First-principles data

At the r2SCAN meta-GGA level, scrutinyite (O2Pb) shows a mean atomic volume of 13.7 A^3/atom. When it is measured, the volume is 13.49 Å³/atom (diffraction). According to r²SCAN+rVV10, In2O5Sn2 (P2/c) has a calculated energy band gap of 2.22 eV. At the HSE06 hybrid DFT level, MnO4Rh (I4_1md) shows a calculated min. direct gap of 1.75 eV. At the r2SCAN meta-GGA level, CoGaMn4 (P4_2/mmc) shows a shear elastic modulus of 73 GPa and an E-modulus of 177 GPa. At the DFT (PBEsol) level, CoMgN (Pnma) shows a shear elastic modulus of 69 GPa and an E-modulus of 181 GPa. According to HSE06 hybrid DFT, Al2Be6O9 (P-31m) has a mean atomic volume of 7.5 A^3/atom. According to HSE06 hybrid DFT, BiTe3 (R-3m) has a calculated min. direct gap of 0.71 eV. According to r²SCAN+U, F4SrV (Cmc2_1) has a calculated energy band gap of 2.18 eV.